First-principles data

formula; space group; system; functional; remark; result; expt.
scheelite-type scandium vanadate; I41/a; -; r2SCAN, harmonic; -; "lowest optical phonon at Γ (negative if imaginary) by r2SCAN 185 cm⁻¹; highest phonon at Γ without the LO shift by r2SCAN 839 cm⁻¹; lowest phonon among the waves that double the cell (negative if imaginary) by r2SCAN 89 cm⁻¹; most imaginary phonon (negative, or 0 if there is none) by r2SCAN 0 cm⁻¹; top of the phonon spectrum by r2SCAN 915 cm⁻¹; mean phonon frequency by r2SCAN 402 cm⁻¹"; highest zone-centre phonon = 826.1 cm⁻¹ (powder, Raman)
Li7Pb5; P4/mmm; -; r2SCAN, from the Fermi surface; -; mean plasma frequency 6.96 eV; -
LuY2C6; I4/mmm; wavelength: 633, thickness: 10; PBE, from the optical spectrum; -; plasma energy of the free electrons 6.86 eV; -
CsBa2LuS4; Cmmm; -; r²SCAN; -; electronic permittivity 4.61; -
Sc2Al3C3N; P63/mmc; -; r²SCAN; -; bulk modulus 184 GPa; -
Ca5Sn3; I4/mcm; -; r2SCAN, from the Fermi surface; -; mean plasma frequency 0.93 eV; -
Tl2PbW2O8; R-3m; -; r2SCAN+rVV10; without LO-TO splitting; top optical phonon 953 cm⁻¹; -
BiTaS2; P63/mmc; -; r²SCAN; -; volume 21.7 Å³ per atom; -